Computed values

- AlSbO3 [R-3]: r2SCAN meta-GGA electronic contribution to the dielectric constant 3.66
- Y2BaH7 [I4/mmm, No. 139]: r2SCAN meta-GGA average volume per atom 12.6 Å3/atom
- Au2ZrMg [Fm-3m, No. 225]: r2SCAN meta-GGA B_0 127 GPa
- NbCaSr2N3 [Cmcm, No. 63]: r2SCAN meta-GGA D_calc 4.34 g/cm^3, decomposition energy ΔE_d (compound minus competing phases) 62 meV per atom, cohesive energy 4.87 eV atom⁻¹
- LiBO2 (lithium metaborate) [Pna2_1, No. 33]: HSE06 hybrid DFT calculated minimum direct energy gap 10.43 eV, D_calc 2.89 g/cm^3, decomposition energy ΔE_d (compound minus competing phases) -21 meV per atom; vs lab value: LiBO2 (P21/c): optical gap = 7.56 eV (vacuum-UV transmission cutoff); LiBO2 (phase not stated): density = 2.18 g/cm³ (298 K, monoclinic)
- TlNaK2F6 [Fm-3m, No. 225]: r2SCAN meta-GGA D_calc 4.24 g/cm^3, decomposition energy ΔE_d (compound minus competing phases) 21 meV per atom, cohesive energy 3.66 eV atom⁻¹
- MgTiNi2H6 [Amm2]: r2SCAN meta-GGA (remark: the magnetic order is undecided) largest atomic magnetic moment 0.28 Bohr magnetons, μ_0M 0.11 T, unsigned degree of spin polarisation at E_F 24 %, min(E_non-FM) − E_FM 3 meV per magnetic atom
- PbNiSc [P-62m, No. 189]: r2SCAN meta-GGA average volume per atom 18.5 Å3/atom
- Al4Mn3Si2 [I4/mmm, No. 139]: r2SCAN meta-GGA (remark: the magnetic order is undecided) magnetization M 0.26 μ_B/atom
- Heusler InNi2Mg: r2SCAN meta-GGA average volume per atom 14.3 Å3/atom
- KB3O5 (potassium triborate) [C2, No. 5]: HSE06 hybrid DFT average volume per atom 12.3 Å3/atom
- ThLu2BaO6 [Pmn2_1, No. 31]: HSE06 hybrid DFT heat of formation -3.53 eV atom⁻¹
- Cu3BaO4 [Cmmm, No. 65]: r2SCAN meta-GGA average volume per atom 14.9 Å3/atom; vs lab value: volume = 14.97 Å³/atom (diffraction)
- VCu2TlS4 [I-4, No. 82]: r2SCAN meta-GGA average volume per atom 26.7 Å3/atom
- Na2CuBe3P3 [R3m]: HSE06 hybrid DFT HSE06 bulk modulus 61 GPa, elastic shear modulus μ at the HSE06 level 39 GPa, HSE06 Young's modulus 97 GPa
- V4O7 (tetravanadium heptoxide) [I-4, No. 82]: DFT (PBE) heat of formation -2.12 eV atom⁻¹; vs lab value: V4O7 (P-1): formation enthalpy = -631 kcal/mol (298 K)
- ZnCdMg3Te5 [R3m, No. 160]: r2SCAN meta-GGA D_calc 4.46 g/cm^3, decomposition energy ΔE_d (compound minus competing phases) 15 meV per atom, cohesive energy 2.75 eV atom⁻¹
- PtRhTa [Pnma, No. 62]: r2SCAN meta-GGA D_calc 17.12 g/cm^3, cohesive energy 7.03 eV atom⁻¹, N(E_F) 0.62 per eV per atom
- Bi2ZnEu [I4/mmm, No. 139]: r2SCAN+rVV10 B_0 43 GPa
- WNbTlO6 [Ima2, No. 46]: r2SCAN meta-GGA heat of formation -2.37 eV atom⁻¹
- orthorhombic rubidium perchlorate: diffusion Monte Carlo on cohesion (with LDA's fixed nodes, against r2SCAN+rVV10) cohesive energy correction ΔE_coh from diffusion quantum Monte Carlo -0.24 eV atom⁻¹
- PbCaBa [Pnma, No. 62]: DFT (PBE) heat of formation -0.60 eV atom⁻¹
- PdNiAc2O6 [R-3, No. 148]: r2SCAN+U largest atomic magnetic moment 1.61 Bohr magnetons, μ_0M 0.00 T, min(E_non-FM) − E_FM -40 meV per magnetic atom
- Ba2GeSe4 [P2_1/m, No. 11]: DFT (PBE) D_calc 4.93 g/cm^3, decomposition energy ΔE_d (compound minus competing phases) 37 meV per atom, cohesive energy 3.91 eV atom⁻¹